compound & symmetry & system & functional & remark & maximum zone-center phonon frequency (no LO-TO splitting) [cm⁻¹] & experiment \\
\hline
Be$_4$CdTe$_5$ & I$\bar{4}$m2 & -1.6% axial strain in the [001] direction & HSE06 & without LO-TO splitting & 522 & - \\
FeRh$_3$Al$_2$ & P4/mmm & - & SevenNet-l3i5 (machine-learned potential) & without LO-TO splitting & 377 & - \\
AgLaPtAu & R3m & - & PET-MAD-S 1.6 (machine-learned potential) & without LO-TO splitting & 162 & - \\
Ag2MnSnSe4 & I-42m & on the lattice of Ag2CdSnSe4 & r2SCAN & without LO-TO splitting & 214 & - \\
CdSe & R3m & -3% uniaxial strain along [1-100] & PBEsol & without LO-TO splitting & 199 & - \\
silver aluminum telluride (AgAlTe$_2$) & I$\bar{4}$2d & - & PBEsol & without LO-TO splitting & 311 & - \\
AsSBr & P-1 & at 4 GPa & rVV10 & without LO-TO splitting & 318 & - \\
zinc zirconate (ZnZrO$_3$) & R$\bar{3}$ & lattice fixed to that of ZnTiO$_3$ & r2SCAN & without LO-TO splitting & 766 & - \\
rutile hafnium oxide & - & -1% (001) biaxial strain & r2SCAN & without LO-TO splitting & 832 & unstrained HfO2 (P21/c): highest zone-centre phonon = 773 cm⁻¹ (Raman scattering) \\
Li$_2$TlAlSe$_4$ & I$\bar{4}$ & -3% (001) biaxial strain & PBEsol & without LO-TO splitting & 396 & - \\
Zn2HgPI3 & Pm & - & PBEsol & without LO-TO splitting & 377 & - \\
β-cristobalite silica & I$\bar{4}$2d & shear strain of +1.5% between the [110] and [001] directions & Tersoff (force field) & without LO-TO splitting & 1231 & unstrained SiO2 (P42/mnm): highest zone-centre phonon = 966.2 cm⁻¹ (Raman) \\